1. LaNi7O12 in Im-3, on the lattice of LuNi7O12: N12 net magnetic moment μ 0.17 μB per atom
2. high-temperature hexagonal BaAl2O4: HSE06 volume 14.9 Å³ per atom; vs observed: volume = 14.82 Å³/atom (diffraction)
3. Ti2CoCu in #139: PBEsol ρ_calc 6.805 g/cm^3, avg. NN distance r_NN 2.508 Å, unit cell dimension a 3.806 Å, cell length c 14.71 Å, mean distance d_avg of the 4 nearest atoms from the Cu site 2.557 Å
4. RbTaBr6 in #166: PBEsol (remark: doubtful: two programs disagree under PBEsol) directional harmonic mean hole mass ⟨1/m_h*⟩⁻¹ 1.321 m_0
5. ZrRuFeSn in #215: BLYP (remark: doubtful: it includes the strain energy of another functional's geometry) ΔE relative to the F-43m configuration -4.142 meV per atom
6. CaMgCo4 in #216, +1.5% uniaxial strain along [001], other dimensions held: r2SCAN+rVV10 density of states within about 0.2 eV of the Fermi energy 0.772 states/eV per atom, spin polarization around the Fermi energy -71.61 %, largest single-site spin moment (m_max) 1.729 Bohr magnetons
7. PtMn in #123: PBEsol (remark: doubtful: the run may have ended in a false, metastable or unconverged electronic or spin state) density of states within about 0.4 eV of the Fermi energy 0.650 states/eV per atom, largest single-site spin moment (m_max) 3.351 Bohr magnetons; vs observed: ordered moment = 4.3 μB (for Mn, neutron diffraction)
8. In6WO12 in #148, +2.4% biaxial strain in the (10-10) plane: r²SCAN (remark: doubtful) directional harmonic mean hole mass ⟨1/m_h*⟩⁻¹ 4.690 m_0
9. ordered Mg0.4Zn0.6S in #44, +1% uniaxial strain along [010]: MACE-MPA-0 (machine-learned potential) strain energy E_s 0.450 meV per atom, σ (uniaxial, tension positive) 0.669 GPa
10. Cs2Na2HfS4 in C222: HSE06 average electron effective mass 0.48 m_0
11. YRu in #221: HSE06 formation energy per atom -0.42 eV/atom
12. VNbO4 in #11: PET-OMat-S (machine-learned potential) G_Hill 23.46 GPa, Young's modulus (Voigt–Reuss–Hill average) 64.98 GPa, Poisson's ratio ν_H in the Hill approximation 0.385, longitudinal wave speed c_L in a polycrystal 6.455 km/s, aggregate shear-wave velocity V_S 2.790 km/s, θ_D^el 351.1 K
13. K3In2Br5 in I4/mmm, -1.2% biaxial strain in the (100) plane: r²SCAN (remark: doubtful) directional harmonic mean hole mass ⟨1/m_h*⟩⁻¹ 0.449 m_0
14. Sb4Te2S in #166: r2SCAN+D3(BJ)-ATM formation energy per atom -0.14 eV/atom
15. cubic perovskite SrTaO3 in Pm-3m, +4.5% biaxial strain in the (110) plane: PBEsol density of states within about 0.2 eV of the Fermi energy 0.241 states/eV per atom, strain energy E_s 44.01 meV per atom, mean in-plane stress (negative in compression) 11.73 GPa
16. Ca2Sc2O5 in C2/m: PBEsol calculated bandgap energy 3.31 eV